First-principles data

| Crystal | Space group | System | Theory | Remark | Result | expt. |
|---|---|---|---|---|---|---|
| PtGe | P63/mmc | - | MS2 | - | D(E) averaged from about 0.2 eV below to about 0.2 eV above EF 0.416 states/eV per atom | - |
| HfTaSeTe3 | Pm | - | HSE06 | doubtful: it includes the strain energy of another functional's geometry | heat of formation -0.80 eV atom⁻¹ | - |
| Fe3PO7 | R3m | at the lattice parameters of Ni3PO7 | HSE06 | - | magnetization M 1.36 μ_B/atom | - |
| Rh4Pt3 | Imm2 | - | GGA-PBEsol | - | atomic volume 14.1 Å³/atom | - |
| β-lithium nitride | - | - | HSE06 | - | atomic volume 8.3 Å³/atom | Li3N (P6/mmm): volume = 11.36 Å³/atom (diffraction) |
| Hf2Ir2Co2InPb | P-4m2 | - | GGA-PBEsol | - | D(E) averaged from about 0.2 eV below to about 0.2 eV above EF 0.447 states/eV per atom; spin polarization ratio near the Fermi energy 16.42 %; maximum atom-resolved spin moment 1.229 μ_B | - |
| Ta2Pb | I4/mmm | - | MS-B86bl | - | D(E) averaged from about 0.2 eV below to about 0.2 eV above EF 0.422 states/eV per atom; mean magnitude of the group velocity on the Fermi surface 5.408 10⁵ m/s | - |
| MnFeCoNi | R3m | +3% biaxial strain in the (0001) plane | r²SCAN | - | D(E) averaged from about 0.2 eV below to about 0.2 eV above EF 0.773 states/eV per atom; mean magnitude of the group velocity on the Fermi surface 2.938 10⁵ m/s; spin polarization ratio near the Fermi energy -55.28 %; maximum atom-resolved spin moment 3.226 μ_B | - |
| MgCr5O8 | F-43m | - | LDA | - | atomic volume 10.1 Å³/atom | - |
| In2PAs | Pm | +0.8% biaxial strain in the (001) plane | HSE06 | - | theoretical Eg (direct) 0.792 eV | - |
| Ba2CdAs2 | Ibam | - | r²SCAN | - | hole conductivity effective mass (directional harmonic mean) 0.431 m_e | - |
| wadsleyite (Mg2SiO4) | Imma | - | HSE06 | - | absorption edge at α = 10 μm⁻¹ 8.066 eV; optical reflectance for 589 nm light 5.771 %; optical constant n at 589 nm 1.632; imaginary part of the refractive index at 589 nm 0.000; optical constant n at 193 nm 1.791; imaginary part of the refractive index at 193 nm 0.000 | refractive index = 1.702 (beta, mean index of birefringent phase) |
| Ca2Ag2CuNi7 | Pm | - | HSE06 | - | D(E) averaged from about 0.4 eV below to about 0.4 eV above EF 0.593 states/eV per atom | - |
| cubic Laves phase ScIr2 | - | - | GGA-PBEsol | - | ν_VRH 0.298; polycrystalline longitudinal sound velocity 5.164 km/s; vt (polycrystal) 2.768 km/s; elastic Debye temperature θD 362.4 K | - |
| SrMgAg2Au3 | C2 | - | MACE-MPA-0 (machine-learned potential) | - | wavenumber of the lowest-lying optical phonon at the Brillouin zone centre (negative if imaginary) 46.14 cm⁻¹ | - |
| InNi5 | P-62m | - | MS-PBEl | doubtful: it includes the strain energy of another functional's geometry | heat of formation 0.03 eV atom⁻¹ | - |
| alpha-tungsten monoboride | I41/amd | under uniaxial strain of +4.5% in the [100] direction | TM | - | optical reflectance for 589 nm light 61.21 %; optical constant n at 589 nm 3.411; imaginary part of the refractive index at 589 nm 3.964; optical constant n at 193 nm 2.208; imaginary part of the refractive index at 193 nm 2.558 | - |
| RbH3Cu2S2O10 | C2/m | on the lattice of KH3Cu2S2O10 | B3PW91 | - | theoretical band gap Eg 3.76 eV | - |
| Sc2PAs | P63/mmc | - | HISS+SOC | - | D(E) averaged from about 0.2 eV below to about 0.2 eV above EF 0.071 states/eV per atom | - |
| Zr3HfO8 | Pmm2 | - | MACE-MPA-0 (machine-learned potential) | - | atomic volume 11.7 Å³/atom | - |
| Sc3S2 | R-3m | biaxial ε∥ = -3%, (10-10) plane | MGGAC | doubtful: the average over energy may be far from the value at the Fermi level itself, and can even change the other way | D(E) averaged from about 0.2 eV below to about 0.2 eV above EF 0.759 states/eV per atom | - |
| Si2H7NS | Cc | under biaxial strain of +1.5% in the (001) plane, other dimensions fixed | TASK | doubtful | hole conductivity effective mass (directional harmonic mean) 2.056 m_e | - |
| C20H28Cl2O4 | P21/c | - | vdW-DF3-opt2 | doubtful | hole conductivity effective mass (directional harmonic mean) 5.219 m_e | - |
| helium | Im-3m | - | r2SCAN+D3(BJ) | doubtful: two programs disagree under rVV10 | conduction-band effective mass 2.02 m_e | - |
| NbMoS4 | P-3m1 | - | r2SCAN-L | doubtful: it includes the strain energy of another functional's geometry | heat of formation -1.07 eV atom⁻¹ | - |
| Cr4FeAl2O | P-3m1 | - | GGA-PBEsol | - | calculated density 6.256 g cm⁻³; nearest-neighbor distance averaged over all atoms 2.323 angstrom; lattice constant a 2.610 angstrom; length of lattice vector c 15.01 angstrom; mean radius of the first coordination shell around the chromium site 2.456 angstrom | - |
| Zn2HgSSe2 | Cmc21 | - | GGA-PBEsol | - | GH 23.77 GPa; Hill-averaged Young's modulus 63.39 GPa; ν_VRH 0.333; polycrystalline longitudinal sound velocity 3.913 km/s; vt (polycrystal) 1.958 km/s | - |
| C2H6Hg | P21/c | at 1 GPa | rev-vdW-DF2 | - | conduction-band effective mass 0.82 m_e | - |
| Ta2MoSe2Te4 | P3m1 | - | PBEsol+DMFT | - | theoretical band gap Eg 0.00 eV | - |
| Ge3SSe2Te3 | P3m1 | - | rMS-RPBEl | doubtful: it includes the strain energy of another functional's geometry | heat of formation 0.04 eV atom⁻¹ | - |
| Co4InSn2Sb | I4/mmm | - | GAM | - | atomic volume 17.4 Å³/atom | - |
| cubic sodium tantalate | Pm-3m | - | r²SCAN | - | incompressibility 213 GPa | - |